First-principles data

compound	symmetry	functional	remark	volume [Å³ per atom]	experiment
AlInScN3	No. 8	PBEsol	-	10.8	-
CoSb2O6	No. 136	SevenNet-l3i5 (machine-learned potential)	-	11.7	volume = 11.14 Å³/atom (diffraction)
ordered In0.2Ga0.4Al0.4As	No. 8	PBE	-	24.7	-
γ-GaSe	R3m	SevenNet-l3i5+D3(BJ) (machine-learned potential)	-	24.5	GaSe (P63/mmc): volume = 24.13 Å³/atom (diffraction)
Rh2ZnO4	No. 227	LDA	-	10.7	volume = 11.12 Å³/atom (diffraction)
RuB2-type OsB2	-	PET-MAD-S 1.6 (machine-learned potential)	-	9.2	volume = 9.14 Å³/atom (diffraction)
ordered Zr0.5Ti0.5Si	No. 31	PBE	-	16.3	-
Mg4SSe3	R3m	PET-OMat-S (machine-learned potential)	-	26.0	-
Ga3Sb2P	No. 8	PET-MAD-S 1.6 (machine-learned potential)	-	25.7	-
In2SeS	P-3m1	r²SCAN+D4	-	28.3	-
Co3FeAl2	No. 164	PBEsol	-	11.2	-
PbGeSi6C6Sn2	No. 6	r2SCAN	-	14.9	-
OsSr2H6	No. 225	PBEsol	-	11.9	-
TiPbO3	No. 38	PBEsol	-	12.3	TiPbO3 (P4mm): volume = 12.62 Å³/atom (298 K, diffraction)
Zn3HgCdPbSe6	No. 8	PBE	-	27.1	-
CdZn2SSe2	P3m1	Stillinger-Weber (force field)	-	23.5	-
Mo3Se5S	No. 8	PBE+D3(BJ)	-	19.3	-
ordered Mg0.25Zn0.75Ge0.5Si0.5N2	No. 1	PET-MAD-S 1.6+D3(BJ) (machine-learned potential)	-	10.8	-
CoNiIrSi6	Imm2	PET-OMat-S (machine-learned potential)	-	13.9	-
InTiZrN	No. 187	SevenNet-0 (machine-learned potential)	-	16.1	-
HgS	No. 186	Stillinger-Weber (force field)	-	25.1	HgS (F-43m): volume = 25.05 Å³/atom (diffraction)
NiPdCoFe	No. 6	EAM (force field)	doubtful: it relaxed to a cell whose proportions differ from the given one's by over 8%	12.2	-
PAsO4	Pnma	LDA	doubtful: it relaxed to a cell whose proportions differ from the given one's by over 8%	11.5	volume = 12.71 Å³/atom (diffraction)
ordered CdTe0.25S0.75	No. 215	PET-MAD-S 1.6 (machine-learned potential)	-	27.6	-